Computed values

formula & space group & functional & result & lab value \\
\hline
HfSe$_3$ (hafnium triselenide) & P2$_1$/m & r2SCAN+rVV10 shifted to the HSE06 gap & calculated absorption threshold measured from the band-gap energy 0.63 eV; direct absorption edge (α = 10 μm⁻¹) 2.21 eV; absorption coefficient at 589 nm from direct transitions 6.3 per μm; ideal solar cell efficiency for a 0.5 μm thick absorber with direct absorption only 15.8 % & - \\
Mo$_2$SrSi$_2$C & P4/mmm & r2SCAN meta-GGA & electronic density of states at the Fermi level N(E$_F$) 0.41 per eV per atom & - \\
Er(OH)$_3$ (erbium(III) hydroxide) & P6$_3$/m & r2SCAN meta-GGA & V/N 8.3 Å3/atom & volume = 8.50 Å³/atom (diffraction) \\
Mg$_3$Li$_2$F$_8$ & Cmce & r2SCAN meta-GGA & electron density-of-states effective mass 0.60 m_0; N$_c$ at 300 K 1.2e+19 cm⁻³; energy separation to the next conduction band 1.95 eV; effective hole mass 6.0 m_0; density of states effective mass of holes 11 m_0; valence-band effective DOS at 300 K 9.6e+20 cm⁻³ & - \\
AgRuZrSc & P4mm & r2SCAN meta-GGA & average partial charge on scandium by Bader partitioning 1.52 e; average partial charge on zirconium by Bader partitioning 1.46 e; average partial charge on ruthenium by Bader partitioning -1.81 e; average partial charge on silver by Bader partitioning -1.17 e & - \\
Ni5AlSi & P4/mmm & r2SCAN meta-GGA & log-log slope of magnetic moment versus volume 2.38; B 195 GPa & - \\
AlGaZn$_2$Ag & P2$_1$/m & r2SCAN meta-GGA & ħω_p 6.27 eV; v$_F$,rms 9.95 ×10⁵ m/s; figure of merit ρ$_{0λ}$ 13.1 ×10⁻¹⁶ Ω m²; plasma frequency along the direction where it is lowest 5.76 eV; maximum plasma frequency 6.72 eV; resistivity–mean free path product along the best axis 11.7 ×10⁻¹⁶ Ω m² & - \\
TbTlS$_2$ & R$\bar{3}$m & r2SCAN+rVV10 & effective mass of conduction electrons within the a–b plane 1.1 m_0; m$_e$* along c 0.94 m_0 & - \\